First-principles data

crystal & space group & system & method & result & experiment \\
\hline
rock-salt VN & Fm-3m & - & WC & volume 8.5 Å³/atom & volume 8.82 Å³/atom (293 K, diffraction) \\
B8 FeO & - & +3% uniaxial strain along [11-20] & DFT-PBE & mean transverse strain -1.008 % & - \\